Calculated properties

When AsS3F [Pc] is calculated with GLLB-SC, the mh* (harmonic average over directions) is 0.923 m₀.
When FePd2Co5 [I4/mmm] (under 1.5 GPa) is calculated with PBEsol, the R at 589 nm is 71.39 %, the refractive index at 589 nm is 2.495, the 589 nm extinction coefficient is 4.762, the refractive index at 193 nm is 1.093 and the 193 nm extinction coefficient is 1.897.
When MoTiCSi [R3m] is calculated with r2SCAN, the volumetric mass density is 5.850 g/cm³, the mean NN distance is 2.245 Å, the cell parameter a is 3.074 Å, the cell parameter along the c axis is 19.14 Å and the Mo-site bond length averaged over the 3 nearest neighbours is 2.121 Å.
When PdCo2PtSn2 [P3m1] is calculated with PBEsol, the electronic density of states near the Fermi level (within about 0.2 eV) is 0.723 states/eV per atom, the spin polarization near the Fermi level is -27.68 %, the GH is 32.30 GPa, the Young's modulus (Voigt–Reuss–Hill average) is 90.97 GPa, the C11 is 244.9 GPa and the C12 is 166.4 GPa.
When PuRh3 [Pm-3m] is calculated with SevenNet-l3i5 (machine-learned potential), the mean atomic volume is 16 Å³/atom. Experimentally, it has a volume of 16.51 Å³/atom (diffraction).
We ran PET-OMat-S (machine-learned potential) on AlSb [F-43m] and found that its incompressibility is 49 GPa. When it is measured, the bulk modulus is 58.2 GPa (zincblende).
We ran r2SCAN on Co6HfZr2Si6 [C2/m] and found that its electronic density of states near the Fermi level (within about 0.4 eV) is 0.496 states/eV per atom.
We ran r2SCAN+SOC on tellurium monoiodide [P-1] and found that its theoretical band-gap energy is 0.8 eV. In experiments on TeI (α, P-1), the optical gap is 1.0 eV (powder, diffuse reflectance).